First-principles data

Calculations on the hafnium tantalum carbide HfTaC (space group Pnma) (pH: 7) with a Pourbaix diagram (r2SCAN, with tabulated energies of ions and oxides) yield a thermodynamic driving force for aqueous decomposition at pH 7 and a potential of 0 V of 2.87 eV per atom, an atomic fraction lost to dissolution or gas evolution at pH 7 and 0 V (excluding O and H) of 33 % and a Pilling–Bedworth ratio for the O-containing solids formed at pH 7 and 0 V of 1.7. With r2SCAN+rVV10, we obtain for CrPSe3 (space group C2/m) a calculated smallest direct band-gap energy Eg,dir of 0.22 eV. With r2SCAN meta-GGA, we obtain for Ce2Ni3Ga5 intermetallic (space group Ibam) a largest atomic magnetic moment of 0.81 μ_B, a magnetisation μ0M of 0.00 T, a Fermi-level spin polarization magnitude of 0.00 % and an energy by which FM order is favored over the best competing order of -21 meV per magnetic atom. Calculations on ordered W0.8Mo0.2 (space group R-3m) with r2SCAN meta-GGA yield a magnetic moment per atom of 0.00 μ_B/atom. Calculations on the (001) surface of Ba5ScO6 (space group C2/m) with r2SCAN meta-GGA yield a vacuum work function of 2.55 eV. Calculations on Mn24ClF47 (space group P1) with r2SCAN+U yield an average volume per atom of 13.1 Å^3/atom. With r2SCAN-L, we obtain for BaSiO3 (space group P212121) (element: Si) a volume dependence of the mean ²⁹Si shielding of 0.40 ppm per % and a largest ²⁹Si shielding span of 108 ppm. Calculations on CaMnP2O7 (space group P-1) with r2SCAN+U yield a bulk modulus B0 of 70 GPa. Calculations on RuAl3 intermetallic (space group P42/mnm) with r2SCAN+rVV10 yield a bulk modulus B0 of 124 GPa. Calculations on zircon-type NbBO4 with DD-RSH-CAM with spin-orbit coupling yield a calculated DD-RSH-CAM minimum direct gap minus fundamental gap of 0.03 eV. With r2SCAN meta-GGA, we obtain for a (150) slab of CrB-type WB a γ_surf of 2.79 J/m2. With the study of doping limits (r2SCAN, against HSE06's band edges), we obtain for the zinc titanium tantalum oxide ZnTiTa2O8 (space group P2) an n-type doping limit (E_CBM − EF) of 0.84 eV and a p-type Fermi-level pinning energy above the valence-band maximum of 2.40 eV.